First-principles data

With rVV10, we obtain for SnZrTiS6 in Cm, no. 8 (+0.8% equibiaxial strain in (001)) (remark: without LO-TO splitting) a highest zone-center phonon frequency of 342 cm-1. Calculations on PtRhTi2Si2 in P-6m2, no. 187 with hybrid DFT (HSE06) yield a formation energy of -1.00 eV/atom. With RS-DDH, we obtain for Rb5HBr3F in Cm, no. 8 (in the Cs5HBr3F lattice) a calculated smallest direct gap of 6.065 eV. Calculations on AlBa in Pm-3m, no. 221 (in the BaMg lattice) with HSE03 yield a density of states within about 0.2 eV of the Fermi level of 0.753 states/eV per atom and a mean Fermi velocity of 5.770 10⁵ m/s. With DFT (LDA), we obtain for Al2GeS in I-42d, no. 122 (-0.5% equibiaxial strain in (110)) an energy relative to the unstrained cell of 0.484 meV/atom and a mean in-plane stress, positive in tension of -0.734 GPa. With r²SCAN-L, we obtain for TiCu3 in Fm-3m, no. 225 a volume of 12.9 Å³/atom. Calculations on MoW2NbSi8 in Cmmm, no. 65 with DFT (r2SCAN) yield a lattice constant a of 6.447 Å, a lattice constant b of 15.81 Å, a lattice constant c of 3.220 Å, a density of 7.904 g/cm³ and a mean distance to the nearest neighbour of 2.616 Å. Calculations on Cd7Se3Te4 in R3m with Stillinger-Weber (force field) yield a lowest optical phonon at the zone centre (negative if imaginary) of 24.26 cm⁻¹. Calculations on ScSeF in C2/m, no. 12 with DD-RSH-CAM yield a calculated band gap of 3.11 eV. With DFT-PBEsol, we obtain for WP2 in C2/m, no. 12 (+1.5% equibiaxial strain in (100)) (remark: without LO-TO splitting) a highest zone-center phonon frequency of 485 cm-1. Measurements on unstrained WP2 (C2/m) find a highest zone-centre phonon of 508 cm⁻¹ (single crystal, Raman scattering). With DFT (r2SCAN), we obtain for Mo3Bi in Pm-3n a volume of 17.3 Å³/atom. With B1WC, we obtain for SnTiS4 in I-4, no. 82 a calculated band gap of 1.97 eV. With DFT-PBEsol, we obtain for WPdNi4 in F-43m a density of states within about 0.2 eV of the Fermi level of 0.813 states/eV per atom, a shear modulus (Hill average) of 125.4 GPa, a Young's modulus (Hill average) of 325.3 GPa, an elastic constant C11 of 414.4 GPa, an elastic constant C12 of 194.0 GPa and an elastic constant C44 of 136.6 GPa. With DFT-PBEsol, we obtain for CdKPO4 in I-4, no. 82 a lowest optical phonon at the zone centre (negative if imaginary) of 49.85 cm⁻¹, a mean electronic relative permittivity of 2.534, a long-wavelength refractive index (mean over directions) of 1.592 and a birefringence (extraordinary less ordinary index) of -0.009. Calculations on Be2LiNaSb2 in P-3m1, no. 164 with DFT-PBEsol yield a lowest optical phonon at the zone centre (negative if imaginary) of 50.45 cm⁻¹, a mean electronic relative permittivity of 10.76 and a long-wavelength refractive index (mean over directions) of 3.281. With DFT-PBEsol, we obtain for InPdLi2 in F-43m, no. 216 a formation energy of -0.49 eV/atom.